Computed values

Measurements on Y (P63/mmc) find a volume of 33.79 Å³/atom (diffraction). BLYP gives hcp Y (P63/mmc) a volume of 33.7 Å³ per atom.